SnGa2SrO6 [R-3] by hybrid DFT (HSE06) => calculated electronic band gap 4.9 eV
LiSr2Be(B2O5)(BO3) [P21/c] by DD-r2SCANH with spin-orbit coupling => calculated electronic band gap 8.7 eV
ScOBr [Pmmn] by hybrid DFT (HSE06) => calculated electronic band gap 4.8 eV
TcRhSb2 [Pmn21] by r2SCAN+rVV10 => calculated electronic band gap 0.0 eV
RhCa2H7 [Cmmm] by DFT (r2SCAN) => calculated electronic band gap 2.8 eV
BeRh2O4 [Pnma] by GW (G₀W₀@r2SCAN) => calculated electronic band gap 2.1 eV
yttrium bromide (YBr3) [R-3] by hybrid DFT (HSE06) => calculated electronic band gap 5.0 eV
ScBiO4 [C2/c] by hybrid DFT (HSE06) => calculated electronic band gap 2.3 eV
TcAlSrO6 [P312] by hybrid DFT (HSE06) => calculated electronic band gap 2.5 eV
AlBe2F7 [P63/m] by hybrid DFT (HSE06) => calculated electronic band gap 10.5 eV
BaAs2Te2S2 [P-1] by r2SCANh => calculated electronic band gap 0.7 eV
ZnCsSb [P63/mmc] by optB86b-vdW => calculated electronic band gap 0.4 eV
spinel Sc2ZnS4 by hybrid DFT (HSE06) => calculated electronic band gap 1.6 eV; vs experiment: band gap = 2.1 eV (powder, 300 K, optical)
SnYP2 [P4/mmm] by DFT (r2SCAN) => calculated electronic band gap 0.0 eV
thallium antimony telluride (TlSbTe2) [R-3m] by hybrid DFT (HSE06) => calculated electronic band gap 0.3 eV
strontium squarate (SrC4O4) [I-4m2] by DD-r2SCANH with spin-orbit coupling => calculated electronic band gap 5.4 eV
aluminum chloride (AlCl3) [C2/m] by hybrid DFT (HSE06) => calculated electronic band gap 6.6 eV
Mg3Si2Te6 [P-31c] by an optimally tuned hybrid with spin-orbit coupling => calculated electronic band gap 2.2 eV
rhombohedral copper(I) iodide [R-3m] by r2SCAN+D4 => calculated electronic band gap 2.1 eV; vs experiment: CuI (γ, F-43m): band gap = 3.1 eV (direct)
LiCsBrCl [P4/nmm] by r2SCAN+rVV10 => calculated electronic band gap 4.9 eV
RuCs2ONI5 [Pnma] by r2SCAN+rVV10 => calculated electronic band gap 1.6 eV
InYK2Cl6 [Fm-3m] by hybrid DFT (HSE06) => calculated electronic band gap 3.5 eV
Al3Co2Na5O10 [C2/m] by r2SCAN+rVV10 => calculated electronic band gap 2.2 eV
Fe2P-type barium chloride by hybrid DFT (HSE06) => calculated electronic band gap 5.9 eV
LiInHPO3 [C2] by hybrid DFT (HSE06) => calculated electronic band gap 3.3 eV
SnAl4Li5 [P4/mmm] by DFT (r2SCAN) => calculated electronic band gap 0.0 eV
Cu3K3P2 [R-3m] by hybrid DFT (HSE06) => calculated electronic band gap 2.1 eV
WPaB2 [Pnma] by DFT (r2SCAN) => calculated electronic band gap 0.0 eV
ScCdRbSe3 [Cmcm] by hybrid DFT (HSE06) => calculated electronic band gap 2.6 eV
calcium metagermanate wollastonite by hybrid DFT (HSE06) => calculated electronic band gap 5.5 eV
columbite-type tin dioxide by evGW0 => calculated electronic band gap 3.5 eV; vs experiment: SnO2 (Pbcn): band gap = 3.74 eV (film, optical transmission)
BaPbF6 [R-3] by G0W0 with spin-orbit coupling => calculated electronic band gap 7.0 eV